Calculated properties

Si [P2221], neutral Si vacancy (site 3 of 7), 72-atom cell by HISS (remark: doubtful) → theoretical widest gap near the Fermi level 0.646 eV, theoretical gap between filled and empty levels 0.646 eV [measured: undoped Si (phase not stated): band gap 1.12 eV (indirect, intrinsic)]
Pt2S3Se [P3m1], neutral selenium-on-sulfur antisite defect (Se(S)) (site 3 of 6), 36-atom supercell by r2SCAN+D3(BJ) → theoretical widest gap near the Fermi level 0.416 eV, theoretical gap between filled and empty levels 0.416 eV
CaZnO2 [P3121] by r²SCAN → theoretical widest gap near the Fermi level 2.925 eV, theoretical gap between filled and empty levels 2.925 eV
herzenbergite (SnS), cobalt-on-tin substitution (Co(Sn)), 1 out of 16 by HSE06 → theoretical widest gap near the Fermi level 1.370 eV, theoretical gap between filled and empty levels 1.370 eV, net spin moment of the cell 3 μB, largest spin moment on one atom 2.552 μB [measured: undoped SnS (Pnma): band gap 1.06 eV (single crystal, XPS and inverse photoemission)]
BaCa2ZnSe4 [Cmcm] by HSE06 → theoretical widest gap near the Fermi level 2.630 eV, theoretical gap between filled and empty levels 2.630 eV
Hg2Zn4SeTe5 [P3m1], neutral zinc-on-mercury antisite defect (Zn(Hg)) (next to 3 Se and 1 Te), 48-atom supercell by HSE03 → theoretical widest gap near the Fermi level 0.489 eV, theoretical gap between filled and empty levels 0.489 eV
orthorhombic MgSiN2, molybdenum-on-magnesium substitution (Mo(Mg)), 1 out of 8 by HSE06 → theoretical widest gap near the Fermi level 1.958 eV, theoretical gap between filled and empty levels 1.867 eV, net spin moment of the cell 2 μB, largest spin moment on one atom 1.148 μB [measured: undoped MgSiN2 (Pna21): band gap 5.6 eV (X-ray emission and absorption)]
Pb4S3Te [Pm], Sb substituting for Pb (site 1 of 4), 1 in 16 by HSE06 → theoretical widest gap near the Fermi level 0.535 eV, theoretical gap between filled and empty levels 0.000 eV